Computed values

crystal  space group  system  method  remark  highest-frequency Γ mode without LO–TO splitting [cm^-1]  experiment
Mg2AlNbO6  R3, No. 146  -  PBEsol  without LO-TO splitting  786  -
BaAl2Ge2O8  P-3  -  PBEsol  without LO-TO splitting  1052  -
CsKIn2O2  Cm, No. 8  +3.6% shear strain between [001] and [010]  r²SCAN  without LO-TO splitting  399  -
SnZn4Te5  P3m1, No. 156  -  MACE-MPA-0 (machine-learned potential)  without LO-TO splitting  178  -
BiN2F5  Immm, No. 71  +2.4% shear strain between [010] and [100]  r2SCAN+D3(BJ)  doubtful: the cell may not be fully relaxed; without LO-TO splitting  2413  -
CrFe4Co  F-43m, No. 216  on the lattice of CrFe4Pd  PBEsol  doubtful; without LO-TO splitting  414  -
AlB2-type NbB2  P6/mmm, No. 191  -  LDA  without LO-TO splitting  832  -
Ga3BP3Bi  Amm2, No. 38  -  PBEsol  without LO-TO splitting  636  -
ReO3-type WO3  -  -  r²SCAN  without LO-TO splitting  576  -
Cu4S3O  I-42m, No. 121  at 2.5 GPa  HSE06  without LO-TO splitting  418  -
Lu2NbBiO8  C2, No. 5  -  SevenNet-0 (machine-learned potential)  without LO-TO splitting  736  -
Mg2YAg3  P4/mmm, No. 123  -  PBEsol  without LO-TO splitting  231  -
Hg3SSe2  P3m1, No. 156  -  MACE-MPA-0 (machine-learned potential)  without LO-TO splitting  242  -
MgGa2O4  Cmcm  -  r2SCAN+D4  without LO-TO splitting  728  MgGa2O4 (alloy, Fd-3m): highest zone-centre phonon = 752.2 cm⁻¹ (Raman)
SnTe  R-3m, No. 166  +0.75% biaxial strain in the (0001) plane  optB88-vdW  without LO-TO splitting  157  -
β-ZrSi  -  +3% biaxial strain in the (010) plane, other dimensions held  HSE06  without LO-TO splitting  348  -
YTa2Ni2  I4/mmm, No. 139  -  r²SCAN  without LO-TO splitting  246  -
Fr2BaSrF6  Fm-3m, No. 225  -2% biaxial strain in the (111) plane  HISS  without LO-TO splitting  427  -
HgZn4Te5  I-4m2  at 6 GPa  SevenNet-0 (machine-learned potential)  without LO-TO splitting  197  -
RhPt5  C2/m  +2.4% uniaxial strain along [100]  SevenNet-0 (machine-learned potential)  without LO-TO splitting  168  -
metacinnabar (HgS)  -  +1% uniaxial strain along [001]  PET-MAD-S 1.6+D3(BJ) (machine-learned potential)  without LO-TO splitting  161  HgS (F-43m): highest zone-centre phonon = 177 cm⁻¹ (film, optical spectra)
CaPdO3  P6322  -  r²SCAN  without LO-TO splitting  617  -
S  P3221  -  rVV10  doubtful: it relaxed to a cell whose proportions differ from the given one's by over 8%; without LO-TO splitting  472  S (Fddd): highest zone-centre phonon = 476.8 cm⁻¹ (vibrational spectroscopy below 20 K)
TiS2  Pa-3, No. 205  -  MACE-MPA-0 (machine-learned potential)  without LO-TO splitting  270  -
SnPbZn2SeTe3  Pm, No. 6  -  PBEsol  without LO-TO splitting  191  -
InSb-I  -  -  PBEsol  without LO-TO splitting  173  highest zone-centre phonon = 179.5 cm⁻¹ (300 K, THz-TDS and far-FTIR reflectivity)
Mg3HgTe4  P-43m, No. 215  at 8 GPa  HSE06  without LO-TO splitting  323  -
β-ZrMo2O8  -  -2% uniaxial strain along [100]  r²SCAN  without LO-TO splitting  1030  -
B20 NiSi  P213  -  PET-MAD-S 1.6 (machine-learned potential)  without LO-TO splitting  384  NiSi (Pnma): highest zone-centre phonon = 398 cm⁻¹ (film, Raman scattering at room temperature)
TaAlCu4  F-43m, No. 216  -  MACE-MPA-0 (machine-learned potential)  without LO-TO splitting  343  -
PtAu  R-3m, No. 166  -  r²SCAN  without LO-TO splitting  168  -
TeS2  C2, No. 5  +6.75% shear strain between [001] and [010]  rVV10  doubtful: it relaxed to a cell whose proportions differ from the given one's by over 8%; without LO-TO splitting  360  -